sX-LDA run on Rb3SiTe3 (space group #12), on the lattice of K3SiTe3 finished: calculated bandgap = 2.2 eV
DSH run on AgZn2AlTe4 (space group I-42m) finished: calculated bandgap = 2.3 eV
HSE run on Mg7Se5Te2 (space group #160) finished: calculated bandgap = 2.4 eV
GW (G0W0@r²SCAN) run on BaMg2Si2O7 (space group C2/c), +1% uniaxial strain along [100] finished: calculated bandgap = 7.3 eV
M06-HF run on TaNO (space group C2/m), +2.25% shear strain between [100] and [010] (remark: doubtful: the k-points may have missed a band edge, or a crossing of bands) finished: calculated bandgap = 8.9 eV; vs observed: unstrained TaNO (C2/m): optical gap 2.15 eV (roughly, at an unstated temperature)
HSE run on CsKCuBrCl6 (space group #131) finished: calculated bandgap = 1.5 eV
TPSSh run on elemental sulfur (space group #15), +1.5% biaxial strain in the (100) plane finished: calculated bandgap = 3.0 eV; vs observed: unstrained S (Fddd): band gap 2.65 eV (298 K)
LAK run on Cu2C2N2TeSe (space group #156) finished: calculated bandgap = 1.4 eV
HSE run on LiLa2FeO6 (space group #148), -0.75% uniaxial strain along [0001] (remark: not the ground state) finished: calculated bandgap = 2.6 eV
r²SCAN run on Sc4Mn2Fe2Si3Ge (space group #6), +3% biaxial strain in the (010) plane finished: calculated bandgap = 0.0 eV
r²SCAN+SOC run on MgLuAg2 (space group #123) finished: calculated bandgap = 0.0 eV
HSE run on Mg3Hg2Se5 (space group #119), +1.5% biaxial strain in the (001) plane finished: calculated bandgap = 1.5 eV
OFR2 run on C26H26Br2N2S3 (space group #2) finished: calculated bandgap = 1.0 eV
HSE run on BeAg2SnSe4 (space group #82) finished: calculated bandgap = 1.4 eV
GGA-PBEsol run on MnFePtNi (space group Pmmm) finished: calculated bandgap = 0.0 eV
HSE run on Sn2Cd3Se4Te (space group Imm2) finished: calculated bandgap = 0.8 eV
HSE run on Cd3Sn2SeTe4 (space group #44), on the lattice of Pb3Sn2SeTe4 finished: calculated bandgap = 0.0 eV
r²SCAN run on Ti6Al3C2N (space group #182), +1.5% biaxial strain in the (0001) plane finished: calculated bandgap = 0.0 eV
revM06 run on B6NP5 (space group Pmm2) finished: calculated bandgap = 3.0 eV
rVV10 run on AlB2-type CrB2 (space group P6/mmm), +0.5% uniaxial strain along [0001] finished: calculated bandgap = 0.0 eV; vs observed: unstrained CrB2 (P6/mmm): band gap 0 eV (a metal, no gap)
HSE run on ZnCu2SiTe3S (space group #7) finished: calculated bandgap = 1.2 eV
HSE run on LaLuS3 (space group #62) finished: calculated bandgap = 3.4 eV
AM05 run on Y3SbO6 (space group #148) finished: calculated bandgap = 2.3 eV
HISS run on C12H12N2Te2 (space group P-1), at 4 GPa finished: calculated bandgap = 2.0 eV